Calculated properties

Al3 Cr1 (space group #139) was studied in DFT-LDA (remark: not the ground state), where its volume equals 14 Å3/atom.

S2 Sn1 (space group #14) was studied in r2SCAN+D3(BJ), where its volume equals 27 Å3/atom.

Within GGA-PBEsol, Ni1 P3 Si2 (space group #44) (uniaxially strained by +1.5% along [001]) is found to have a volume of 17 Å3/atom.

BaZnIn (space group C2/m) was studied in PET-OMat-S (machine-learned potential), where its volume equals 30 Å3/atom.

Within GGA-PBEsol, La1 Ni1 O2 (space group #166) is found to have a volume of 17 Å3/atom.

F8 Ga2 Pd1 (space group #12) (at p = 1 GPa) was studied in rev-vdW-DF2, where its volume equals 12 Å3/atom.

Within r²SCAN, Ba1 Mo1 S4 (space group #88) is found to have a volume of 29 Å3/atom.

Within rVV10, Pd2Se3 (space group R-3m) (at 1 GPa) is found to have a volume of 20 Å3/atom.

Al2 Cu1 Ir2 Mn1 Zr2 (space group #115) was studied in MACE-MPA-0 (machine-learned potential), where its volume equals 16 Å3/atom.

Within GGA-PBEsol, BaSrPCl (space group R3m) is found to have a volume of 31 Å3/atom.

Within GGA-PBEsol, As1 Nb9 O25 (space group #85) (uniaxially strained by -1.5% along [110]) is found to have a volume of 13 Å3/atom.

Bi1 Cu2 In1 (space group #25) was studied in r²SCAN, where its volume equals 20 Å3/atom.

O5 S1 Sn2 (space group #114) was studied in r²SCAN, where its volume equals 17 Å3/atom.

Within MACE-MPA-0 (machine-learned potential), Co5 Mo1 (space group #65) (-1.5% (100) biaxial strain) is found to have a volume of 11 Å3/atom.

Within GGA-PBEsol, In4AsSb3 (space group I222) is found to have a volume of 26 Å3/atom.

AuPF6 (space group Fm-3m) was studied in vdW-DF3-opt1, where its volume equals 17 Å3/atom.

Ca1 In2 O4 (space group #227) was studied in r²SCAN, where its volume equals 14 Å3/atom.

Within PET-OMat-S (machine-learned potential), Cd3 Mg1 Se1 Te3 (space group #156) is found to have a volume of 34 Å3/atom.

Within DFT-LDA, Pd2 Pu1 Si2 (space group #139) is found to have a volume of 16 Å3/atom.

Within r²SCAN, Nb6 Pb1 S16 (space group #38) (at p = 2 GPa) is found to have a volume of 22 Å3/atom.

Within LDA+U, Ba4CuAuAs2 (space group P4/mmm) is found to have a volume of 29 Å3/atom.

As measured, C1 O2 (Pa-3) has a volume of 14.82 Å³/atom (150 K, diffraction). Within HSE06+D3, C1 O2 (space group #136) (initial space group P42/mnm) (remark: doubtful: two programs disagree under rVV10) is found to have a volume of 15 Å3/atom.

Within PET-MAD-S 1.6 (machine-learned potential), ordered Si0.5Ge0.5 (space group #156) is found to have a volume of 21 Å3/atom.

Within GGA-PBEsol, I3 Pt1 (space group #150) is found to have a volume of 33 Å3/atom.